Computed values

Crystal & Symmetry & Case & Method & Result & measured \\
\hline
Pb2CoZnO4 & P4/mmm & - & LDA & density of states within about 0.2 eV of the Fermi level 0.517 states/eV per atom; spin polarisation near the Fermi level -69.80 %; largest spin moment on one atom 1.802 μB & - \\
bcc wolfram & - & - & GGA-PBEsol & density of states within about 0.2 eV of the Fermi level 0.449 states/eV per atom; mean Fermi velocity 8.232 10⁵ m/s; Drude plasma energy (mean over directions) 7.787 eV; resistivity times mean free path, ρλ (mean over directions) 7.943 10⁻¹⁶ Ω m² & plasma energy 6.41 eV (Drude fit by eye to infrared optical constants); W (Im-3m): product of resistivity and mean free path 10.1 10⁻¹⁶ Ω m² (film, by Fuchs' model, Fuchs-Sondheimer fit of resistivity against thickness) \\
tetragonal MoTiTe$_4$ & P4/mmm & (001) in-plane biaxial strain of +1.5%, no out-of-plane cell relaxation & WC & density of states within about 0.2 eV of the Fermi level 1.075 states/eV per atom; spin polarisation near the Fermi level 11.61 %; largest spin moment on one atom 1.417 μB & - \\
Heusler TaRu$_2$Al & - & under 10 GPa & GGA-PBE & density of states within about 0.2 eV of the Fermi level 0.035 states/eV per atom & - \\
monoclinic ordered Hf$_{0.25}$Ti$_{0.75}$Si & Pm & - & revPBE & density of states within about 0.2 eV of the Fermi level 0.312 states/eV per atom & - \\
orthorhombic HfTaTi$_2$Si$_4$ & Pmmm & under 12 GPa & GGA-PBEsol & density of states within about 0.2 eV of the Fermi level 0.505 states/eV per atom & - \\
cubic NiSi (nickel monosilicide) & Fm$\bar{3}$m & - & optB86b-vdW & density of states within about 0.2 eV of the Fermi level 0.579 states/eV per atom; mean Fermi velocity 8.072 10⁵ m/s; energy relative to the P213 structure 404.3 meV/atom & - \\
orthorhombic NbPt$_2$ & Immm & - & vdW-DF-cx & density of states within about 0.2 eV of the Fermi level 0.540 states/eV per atom; mean Fermi velocity 6.210 10⁵ m/s & - \\
tetragonal Hf$_2$Li & I4/mmm & - & LDA & density of states within about 0.2 eV of the Fermi level 0.565 states/eV per atom; mean Fermi velocity 4.246 10⁵ m/s & - \\
hexagonal Zr$_2$NbN$_3$ & P$\bar{6}$m2 & - & LDA & density of states within about 0.2 eV of the Fermi level 0.577 states/eV per atom & - \\
rhombohedral Si$_2$C$_3$ & R3m & - & GFN1-xTB (tight binding) & density of states within about 0.2 eV of the Fermi level 0.167 states/eV per atom & - \\
hexagonal Ru$_3$Ni & P$\bar{6}$m2 & (0001) in-plane biaxial strain of +3% & r²SCAN & density of states within about 0.2 eV of the Fermi level 0.955 states/eV per atom; mean Fermi velocity 4.199 10⁵ m/s; energy relative to the unstrained cell 40.67 meV/atom; mean in-plane stress, positive in tension 15.59 GPa & - \\
monoclinic Ta$_3$GeSi$_5$ & Cm & - & AM05 & density of states within about 0.2 eV of the Fermi level 0.273 states/eV per atom & - \\
TiSe$_2$ (titanium(IV) selenide) & - & isolated sheet & GGA-PBEsol & density of states within about 0.2 eV of the Fermi level 0.310 states/eV per atom & - \\
orthorhombic Sc$_2$PCl & Fmmm & - & LDA (VWN) & density of states within about 0.2 eV of the Fermi level 0.757 states/eV per atom & - \\
hexagonal ordered Ta$_{0.5}$Nb$_{0.5}$P & P$\bar{6}$m2 & - & r²SCAN+rVV10 & density of states within about 0.2 eV of the Fermi level 0.152 states/eV per atom; mean Fermi velocity 4.203 10⁵ m/s & - \\